DFT results

formula; space group; case; functional; remark; result; experiment
tetragonal HgPb2SSe2; I4mm; -; PET-OMAD-S (machine-learned potential); -; lowest zone-centre optic mode frequency (negative when imaginary) 10.75 cm⁻¹; -
cubic Mg4SiGeO8; F-43m; +1.5% biaxial strain in the (001) plane, other dimensions held; PBEsol; doubtful: two programs disagree under PBEsol; ΔE vs. the undeformed cell 5.062 meV/atom; -
rhombohedral AgK2Cs3Sb2; R-3m; -3.6% biaxial strain in the (10-10) plane, other dimensions held; AM05; -; electron effective mass 0.18 m_0; -
cubic CaNa2Ge; Fm-3m; -; HSE06; -; E_form -0.09 eV atom⁻¹; -
orthorhombic NiCoPdV; Pmmm; -; PBEsol; without LO-TO splitting; ω_max(Γ) 262 cm⁻¹; -
monoclinic V2Ti4W2Ta; C2/m; -; r2SCAN; -; mean atomic volume 16.0 Å³/atom; -
rhombohedral AlBi2TiO6; R3; -; r2SCAN; without LO-TO splitting; ω_max(Γ) 723 cm⁻¹; -
ZrVN2; P3m1; -; rSCAN; -; DOS within ~0.4 eV of E_F 0.583 states/eV per atom; -
tetragonal Pb5CoGd; P4/mmm; +1% biaxial strain in the (001) plane; HISS; -; mean atomic volume 27.5 Å³/atom; -
monoclinic Bi2Ba2O5; P2_1/c; +0.75% uniaxial strain along [010]; r2SCAN; -; calculated E_gap 2.28 eV; -
AlSiO3; P-31m; -1% uniaxial strain along [1-100]; SCAN; doubtful; electron effective mass 2.42 m_0; -
rhombohedral BiCa2I; R-3m; -; GW (G0W0@HSE06); -; calculated direct band gap 2.021 eV; -
monoclinic MnGeSe4; P2/m; spins alternating (010) planes; r2SCAN+rVV10; doubtful: it includes the strain energy of another functional's geometry; energy relative to the FM-initialized state 64.06 meV per Mn atom; -
orthorhombic CdTa; Cmme; -; r2SCAN; -; "crystal density 12.70 g/cc; nearest-neighbor distance averaged over all atoms 2.852 Å; lattice constant a 3.514 Å; cell length b 4.589 Å; length of lattice vector c 9.509 Å; average Cd-site bond length (12 nearest neighbors) 3.087 Å"; -
rhombohedral MgAl2O4 (magnesium aluminum oxide); R3m; -1.2% uniaxial strain along [11-20]; PET-OMat-S (machine-learned potential); -; mean atomic volume 9.7 Å³/atom; unstrained MgAl2O4 (Fd-3m): volume = 9.45 Å³/atom (diffraction)
tetragonal Bi2Pb5OSe; P4/mmm; -; r2SCAN; -; "elastic stiffness constant C33 100.4 GPa; elastic stiffness constant C44 11.82 GPa; ν_H 0.326; longitudinal sound speed in the polycrystalline material 2.842 km s⁻¹; transverse wave speed c_T in a polycrystalline solid 1.443 km s⁻¹; Debye temperature from elastic constants 154.8 K"; -